compound; space group; system; theory; remark; result; measured
magnesium palladium telluride MgPdTe; F4̄3m; -; DFT (r2SCAN); -; ΔE_f -0.74 eV atom⁻¹; -
Ba₃Ge₂S₂; P2/c; -; DFT (r2SCAN); -; volume per atom 34.3 Å³/atom; -
lead rhodium sulfide Pb₁₅RhS₃₂; P1; -; hybrid DFT (HSE06); -; volume per atom 23.9 Å³/atom; -
ruthenium aluminum arsenide Ru₂AlAs; P2₁; -; DFT (r2SCAN); -; volume per atom 14.2 Å³/atom; -
HoZnPO; R3̄m; Cu_{Zn}; a hydrogen-like model (on r²SCAN's band mass); "a hydrogen-like estimate; 4f levels left out"; "acceptor CTL w.r.t. VBM 0.02 eV; ionization energy of the deepest defect level, measured from the nearer band edge 0.02 eV"; -
potassium lithium silicide K₃LiSi₄; P2₁3; -; r²SCAN+rVV10; -; volume per atom 29.0 Å³/atom; -
Bi2Se3; P-3c1; -; vdW-DF3-opt2; -; volume per atom 30.2 Å³/atom; Bi2Se3 (R-3m): volume = 28.38 Å³/atom (diffraction)
MgGaSiN3; P21; -; a calculation of effective masses (r²SCAN on HSE06's structure, without spin-orbit coupling); -; "magnitude of the exchange splitting of the conduction band edge 0.00 eV; energy separation to the next conduction band at the CBM 1.46 eV; minimum splitting between the top two valence bands near the VBM 0.00 eV; lowest hole effective mass in any crystal direction 3.16 m_e; m_h* along the heaviest direction 5.18 m_e; depth of the highest opposite-spin valence state below the valence band maximum 0.00 eV"; -
VO[BO₂(OH)₂]; P1̄; (1̄11)-oriented surface; r²SCAN+U+rVV10; -; surface energy 0.40 J/m^2; -
CuSiO₃; P1̄; -; r²SCAN+U+rVV10; the magnetic order is undecided; magnetization M 0.00 Bohr magnetons per atom; -
strontium zinc selenide SrZnSe₂; Pnma; -; DFT (r2SCAN); -; "ρ 4.97 g/cc; formation energy ΔE_cp relative to the most competing phases 85 meV atom⁻¹; cohesive energy (E_coh) 3.61 eV atom⁻¹"; -
Ba3PtZrS6; Cc; K on Ba's site; the study of a defect in DD-RSH-CAM (in r²SCAN's lattice); -; "depth of the defect donor level below the conduction band edge (DD-RSH-CAM functional) 2.12 eV; acceptor charge transition level (CTL) of the defect above E_V in DD-RSH-CAM 0.97 eV; DD-RSH-CAM depth of the defect's deepest level from the nearer band edge 0.97 eV"; -
yttrium zirconium nitride Y₂Zr₇N₁₀; P1̄; -; DFT (r2SCAN); -; magnetization M 0.00 Bohr magnetons per atom; -
sodium copper sulfide NaCu₅S₃; P6₃22; -; r²SCAN+rVV10; -; ΔE_f -0.44 eV atom⁻¹; -
Hf3PdSb7; Pnma; (100) surface; RPBE; -; RPBE ΔE_ads(*H) 0.03 eV; -
radium tin oxide RaSn₂O₅; P2₁/c; -; hybrid DFT (HSE06); -; magnetization M 0.00 Bohr magnetons per atom; -